Computed values

| crystal | symmetry | case | measured | method | remark | result |
|---|---|---|---|---|---|---|
| PtFeO2 | - | slab model of the (11-20) surface, about 8 Å thick (on the ordered crystal's own axes), with Co for the outermost Fe | - | BEEF-vdW | - | density of states within about 0.2 eV of the Fermi level 0.874 states/eV per atom; spin polarisation near the Fermi level -25.96 %; largest spin moment on one atom 1.958 μB |
| UAl3 | Pm-3m | - | - | LDA | not the ground state | net magnetic moment 0.5 μB per atom |
| Sc4Ir7Ge6 | Im-3m, cubic | titanium-for-scandium substitution (Ti_Sc), 1 in 8 | - | r2SCAN | - | lattice constant a 8.130 Å; mean distance from the doped site to its 12 nearest neighbours 2.868 Å; change in volume per atom -0.593 % |
| 4H-PbI2 | P63mc, hexagonal | 2D sheet, 4 layers | PbI2 (P63mc): optical gap = 2.58 eV (nanostructure, 3 layers, 3 nm, 4 K, exciton photoluminescence peak wavelength) | r2SCAN+D3(BJ) | - | calculated smallest direct gap 2.713 eV |
| CsHO | Pnma, orthorhombic | (100) surface, 11.0 Å film | - | HSE06 | - | electron affinity 0.6 eV |
| Pt3S2Se2Te2 | P3m1 | - | - | r2SCAN+D3(BJ) | - | lattice constant a 3.786 Å; lattice constant c 15.33 Å |
| TiW6 | R-3, rhombohedral | - | - | PET-OMAD-S (machine-learned potential) | - | volume 16 Å³ per atom |
| YSc2N | R-3m, rhombohedral | neutral vacant yttrium site (Va_Y), 36-atom cell | - | HSE06 | - | density of states within about 0.4 eV of the Fermi level 0.726 states/eV per atom |